Simulation summary

RbFeCl3 (Pm-3m, no. 221) was studied in DFT-r2SCAN, where its total magnetic moment per atom equals 0.0 μB per atom.

Within DFT-PBEsol, BiVH6 (R-3, no. 148) is found to have a total magnetic moment per atom of 0.3 μB per atom.

YMn2Ga2 (I4/mmm, no. 139) was studied in DFT (LDA) (remark: not the ground state), where its total magnetic moment per atom equals 0.8 μB per atom.

MoPt2Co (Cmcm, no. 63) was studied in DFT-r2SCAN, where its total magnetic moment per atom equals 0.5 μB per atom.

Within SOGGA, SmSF (R-3m) is found to have a total magnetic moment per atom of 1.7 μB per atom.

Within DFT-r2SCAN, Heusler MnNi2Sb (Fm-3m, no. 225) is found to have a total magnetic moment per atom of 1.1 μB per atom. In the lab, it shows a saturation moment per atom of 0.925 μB (low-temperature magnetization).

Y6Fe4AgAu (I4/mmm) was studied in HSEsol (remark: doubtful: it relaxed to a cell whose proportions differ from the given one's by over 8%), where its total magnetic moment per atom equals 1.0 μB per atom.

Ru3Co (Imm2, no. 44) was studied in DFT (LDA), where its total magnetic moment per atom equals 0.1 μB per atom.

Within r2SCAN+rVV10, Zr3CrSe8 (P-3m1, no. 164) is found to have a total magnetic moment per atom of 0.2 μB per atom.

BaRhSO6 (P312, no. 149) was studied in DFT-HSE06, where its total magnetic moment per atom equals 0.1 μB per atom.

AgTmSe2 (R-3m, no. 166) (on the lattice of NaTmSe2) was studied in DFT-HSE06, where its total magnetic moment per atom equals 0.5 μB per atom.

Fe5PtCoNi3 (P4mm) (+0.8% biaxial strain in the (001) plane) was studied in DFT-r2SCAN, where its total magnetic moment per atom equals 1.9 μB per atom.

Fe7InN2 (Fm-3m, no. 225) (+0.75% biaxial strain in the (001) plane) was studied in DFT-r2SCAN (remark: doubtful), where its total magnetic moment per atom equals 1.7 μB per atom.

Fe2MnPd (Fm-3m, no. 225) (at 15 GPa) was studied in DFT-HSE06, where its total magnetic moment per atom equals 2.5 μB per atom.

Mg2Fe3Ga (R-3m) was studied in AM05, where its total magnetic moment per atom equals 1.1 μB per atom.

Ca2IrBiO6 (P-1, no. 2) (on the lattice of Sr2IrBiO6) was studied in DFT-r2SCAN (remark: doubtful), where its total magnetic moment per atom equals 0.2 μB per atom.

Within HSEsol, Cr2BiTe6 (P-31m, no. 162) is found to have a total magnetic moment per atom of 0.5 μB per atom.

Within GAM, Tl2MnSnTe4 (I-42m, no. 121) is found to have a total magnetic moment per atom of 0.0 μB per atom.

Mn2Ni3Au3 (Pmmm, no. 47) was studied in DFT-HSE06, where its total magnetic moment per atom equals 1.5 μB per atom.

MnO4 (P2/m, no. 10) (spins alternating (010) planes) was studied in r2SCAN+D3(BJ), where its total magnetic moment per atom equals 0.0 μB per atom.

PuIn2 (Cmmm, no. 65) was studied in DFT-HSE06 (remark: not the ground state), where its total magnetic moment per atom equals 0.0 μB per atom.

Within HSE12, Ba2LuRuO6 (Fm-3m) (started as Fm-3m) is found to have a total magnetic moment per atom of 0.3 μB per atom.

Pt4Ni5 (C2/m, no. 12) (spins ferromagnetic) was studied in v2-sregTM, where its total magnetic moment per atom equals 0.6 μB per atom.

MgCrF5 (C2/c, no. 15) (spins up-down-up-down) was studied in r2SCANh, where its total magnetic moment per atom equals 0.0 μB per atom.